Simulation summary

* Ir₂ZnB₂ [I4/mmm, No. 139]: PBEsol V/N 11.0 Å3/atom; vs experiment: volume 11.08 Å³/atom (diffraction)
* BiSbTe₃ [P2₁/m, No. 11]: PBE+D3(BJ) V/N 32.6 Å3/atom
* MoSiC₂ [R3m, No. 160]: PET-OMat-S (machine-learned potential) V/N 11.6 Å3/atom
* VHf₂NbO₈ [I-4, No. 82]: MACE-MPA-0 (machine-learned potential) V/N 11.0 Å3/atom
* AlIn₃Sb₄ [P-43m, No. 215]: PET-OMAD-S+D3(BJ) (machine-learned potential) V/N 32.0 Å3/atom
* RuNiAl₂ [P4/mmm, No. 123]: r²SCAN V/N 12.6 Å3/atom
* perovskite sodium metaantimonate: PBEsol V/N 11.5 Å3/atom; vs experiment: volume 11.21 Å³/atom (diffraction)
* Pd₅PtGe₃ [Amm2, No. 38]: PBE V/N 15.5 Å3/atom
* In₃AlS₆ [R3, No. 146]: r²SCAN V/N 20.9 Å3/atom
* CsRbH₂ [R-3m, No. 166]: PET-OMAD-S+D3(BJ) (machine-learned potential) V/N 26.2 Å3/atom
* Fe₂GaAs [P2₁, No. 4]: LDA V/N 11.8 Å3/atom
* Ca₆CoNiTi₂O₁₂ [R32, No. 155]: CHGNet 0.3.0 (machine-learned potential) V/N 12.3 Å3/atom
* TiIn [P4/mmm, No. 123]: PET-OMAD-S (machine-learned potential) V/N 18.4 Å3/atom
* HfTiGe2Si2 [C2]: PBE V/N 16.2 Å3/atom
* Cu₃PtAl₁₂ [Im-3m, No. 229]: EAM (force field) V/N 15.5 Å3/atom
* SnScInSe₄ [F222, No. 22]: PET-OMAD-S (machine-learned potential) V/N 25.0 Å3/atom